{"compound": "BaYHO2", "space_group": "#74", "method": "r²SCAN", "volume [Å3/atom]": 17}
{"compound": "BaZnOS", "space_group": "#63", "method": "a hybrid's calculation of manganese's light (HSE06 ΔSCF on r2SCAN+U's structure, scaled to measurement)", "emission energy E_em of Mn²⁺ [eV]": 1.84}
{"compound": "LaNdCu2O2Se2", "space_group": "#51", "method": "HSE06", "crystal density [g/cm³]": 6.93, "E_hull (compound itself excluded from the hull) [meV per atom]": 1}
{"compound": "CuSi2N3", "space_group": "#36", "method": "r2SCAN+rVV10", "volume [Å3/atom]": 10}